When HgGeO3 in R32, no. 155 (at 3 GPa) is calculated with PBEsol, the cell length a is 5.477 Å, the c-axis length is 13.34 Å, the D_calc is 9.237 g/cm^3, the average nearest-neighbor distance ⟨d_NN⟩ is 1.980 Å, the shortest Hg–X distance (X in the first shell) is 2.182 Å and the distance from Hg to its farthest first-shell neighbor is 2.182 Å. Experiment gives NiTiO3 (hexagonal, R-3) a density of 5 g/cm³ (298 K). Experiment gives NiTiO3 (R3c) a = 5.021, c = 13.84 Å (film, high-resolution X-ray diffraction). When NiTiO3 in R3c is calculated with r2SCAN, the cell length a is 5.005 Å, the c-axis length is 13.84 Å, the D_calc is 5.130 g/cm^3, the average nearest-neighbor distance ⟨d_NN⟩ is 1.896 Å, the shortest O–X distance (X in the first shell) is 1.864 Å and the distance from O to its farthest first-shell neighbor is 2.129 Å. We ran PBEsol on CoAuAs in P-62m, no. 189 and found that its cell length a is 7.263 Å, its c-axis length is 2.946 Å, its D_calc is 12.25 g/cm^3, its average nearest-neighbor distance ⟨d_NN⟩ is 2.511 Å, its shortest Co–X distance (X in the first shell) is 2.520 Å and its distance from Co to its farthest first-shell neighbor is 2.946 Å. When Ti4AlSi3 in Pm (-1.6% biaxial strain in the (010) plane) is calculated with r2SCAN, the cell length a is 4.981 Å, the cell length b is 3.701 Å, the c-axis length is 6.495 Å, the D_calc is 4.199 g/cm^3, the average nearest-neighbor distance ⟨d_NN⟩ is 2.489 Å and the shortest Si–X distance (X in the first shell) is 2.409 Å. We ran r2SCAN on ordered W0.5Mo1.5N in Cm, no. 8 and found that its cell length a is 9.140 Å, its cell length b is 4.244 Å, its c-axis length is 8.505 Å, its D_calc is 11.46 g/cm^3, its average nearest-neighbor distance ⟨d_NN⟩ is 2.110 Å and its interaxial angle β in the conventional cell is 118.6 °. We ran LDA on MgCdTe2 in P3m1 and found that its cell length a is 4.528 Å, its c-axis length is 7.394 Å, its D_calc is 4.956 g/cm^3, its average nearest-neighbor distance ⟨d_NN⟩ is 2.769 Å, its shortest Cd–X distance (X in the first shell) is 2.784 Å and its distance from Cd to its farthest first-shell neighbor is 2.784 Å. When ordered Cd0.8Zn0.2Se0.8Te0.2 in R3m, no. 160 (-2% [0001] uniaxial strain) is calculated with PBE, the cell length a is 4.402 Å, the c-axis length is 52.79 Å, the D_calc is 5.390 g/cm^3, the average nearest-neighbor distance ⟨d_NN⟩ is 2.632 Å, the shortest Cd–X distance (X in the first shell) is 2.654 Å and the distance from Cd to its farthest first-shell neighbor is 2.828 Å. We ran r2SCAN on ZnGeTi2O6 in R3, no. 146 and found that its cell length a is 5.139 Å, its c-axis length is 14.50 Å, its D_calc is 4.951 g/cm^3, its average nearest-neighbor distance ⟨d_NN⟩ is 1.921 Å, its shortest O–X distance (X in the first shell) is 1.878 Å and its distance from O to its farthest first-shell neighbor is 2.083 Å. We ran PBE on NiIrTi2Si2 in P2_1/m, no. 11 (-1.5% [001] uniaxial strain) and found that its cell length a is 6.251 Å, its cell length b is 3.783 Å, its c-axis length is 7.055 Å, its D_calc is 8.018 g/cm^3, its average nearest-neighbor distance ⟨d_NN⟩ is 2.426 Å and its shortest Si–X distance (X in the first shell) is 2.300 Å. When Ta3TiC4 in Pm-3m is calculated with PBE, the cell length a is 4.447 Å, the D_calc is 12.06 g/cm^3 and the average nearest-neighbor distance ⟨d_NN⟩ is 2.224 Å. When InAlAsP in Pmm2 (-2% uniaxial strain along [100]) is calculated with PBE, the cell length a is 4.025 Å, the cell length b is 4.139 Å, the c-axis length is 5.903 Å, the D_calc is 4.182 g/cm^3, the average nearest-neighbor distance ⟨d_NN⟩ is 2.467 Å and the shortest As–X distance (X in the first shell) is 2.484 Å. When ordered Mg0.5Zn0.5O in R-3m, no. 166 is calculated with PBEsol, the cell length a is 3.002 Å, the c-axis length is 29.35 Å, the D_calc is 5.292 g/cm^3, the average nearest-neighbor distance ⟨d_NN⟩ is 2.113 Å, the shortest Zn–X distance (X in the first shell) is 2.132 Å and the distance from Zn to its farthest first-shell neighbor is 2.140 Å. We ran PBE on Sr2PtTeO6 in I4/m and found that its cell length a is 5.759 Å, its c-axis length is 8.371 Å, its D_calc is 7.104 g/cm^3 and its average nearest-neighbor distance ⟨d_NN⟩ is 2.187 Å. We ran PBEsol on AlVSe4 in I-4 (+1.2% biaxial strain in the (001) plane) and found that its cell length a is 5.519 Å, its c-axis length is 10.04 Å, its D_calc is 4.277 g/cm^3, its average nearest-neighbor distance ⟨d_NN⟩ is 2.303 Å, its shortest Se–X distance (X in the first shell) is 2.282 Å and its distance from Se to its farthest first-shell neighbor is 2.412 Å. Experimentally, P (orthorhombic black phosphorus (A17), Cmce) has a = 3.316, b = 10.484, c = 4.379 Å (Cmce setting, X-ray diffraction, on the paper's own axes). Experimentally, unstrained P (black, Cmce) has a density of 2.7 g/cm³ (293 K). When P in Cmce, no. 64 (ε_biax = +2.4% in the (010) plane) is calculated with PBE+D3(BJ), the cell length a is 3.407 Å, the cell length b is 10.15 Å, the c-axis length is 4.264 Å, the D_calc is 2.789 g/cm^3, the average nearest-neighbor distance ⟨d_NN⟩ is 2.249 Å and the shortest P–X distance (X in the first shell) is 2.249 Å. Measurements on GaSb (zincblende, F-43m) find a density of 5.6 g/cm³ (300 K). When wurtzite GaSb is calculated with PBEsol, the cell length a is 4.307 Å, the c-axis length is 7.099 Å, the D_calc is 5.576 g/cm^3 and the average nearest-neighbor distance ⟨d_NN⟩ is 2.643 Å.